Computed values

LiLa2CuO2S2 (space group P-4m2, tetragonal)
functional: DFT-PBEsol
remark: without LO-TO splitting
maximum zone-center phonon frequency (no LO-TO splitting): 482 cm^-1

Na2ZnSiS2Se2 (space group Fmm2, orthorhombic)
functional: DFT-HSE06
remark: without LO-TO splitting
maximum zone-center phonon frequency (no LO-TO splitting): 495 cm^-1

wurtzite boron phosphide (space group P63mc, hexagonal), +0.75% biaxial strain in the (11-20) plane
functional: DFT-r2SCAN
remark: without LO-TO splitting
maximum zone-center phonon frequency (no LO-TO splitting): 810 cm^-1
measured: unstrained BP (zinc blende, F-43m): highest zone-centre phonon 794 cm⁻¹ (300 K, Raman scattering)

MnIr (space group Cmmm, orthorhombic)
functional: MACE-MPA-0 (machine-learned potential)
remark: not the ground state; without LO-TO splitting
maximum zone-center phonon frequency (no LO-TO splitting): 253 cm^-1

TiP2O6F2 (space group P-3m1, trigonal), +1.5% biaxial strain in the (0001) plane
functional: r2SCAN+D3(BJ)
remark: without LO-TO splitting
maximum zone-center phonon frequency (no LO-TO splitting): 1146 cm^-1

Hf2GeS4Se2 (space group Cm, monoclinic), -1.5% uniaxial strain along [010], other dimensions held
functional: rVV10
remark: without LO-TO splitting
maximum zone-center phonon frequency (no LO-TO splitting): 345 cm^-1

Heusler YCu2In (space group Fm-3m)
functional: HSE12s
remark: without LO-TO splitting
maximum zone-center phonon frequency (no LO-TO splitting): 187 cm^-1

orthorhombic ruthenium diboride, +1% biaxial strain in the (100) plane
functional: DFT-r2SCAN
remark: without LO-TO splitting
maximum zone-center phonon frequency (no LO-TO splitting): 823 cm^-1

In2Al3As5 (space group I-4m2, tetragonal), at 1 GPa
functional: DFT-r2SCAN
remark: without LO-TO splitting
maximum zone-center phonon frequency (no LO-TO splitting): 380 cm^-1

LiVI3 (space group P63/mmc, hexagonal)
functional: MACE-MPA-0 (machine-learned potential)
remark: not the ground state; without LO-TO splitting
maximum zone-center phonon frequency (no LO-TO splitting): 231 cm^-1

CaZnSn (space group F-43m, cubic)
functional: DFT-PBEsol
remark: without LO-TO splitting
maximum zone-center phonon frequency (no LO-TO splitting): 207 cm^-1

Nb2Au (space group I4/mcm)
functional: DFT-PBEsol
remark: without LO-TO splitting
maximum zone-center phonon frequency (no LO-TO splitting): 265 cm^-1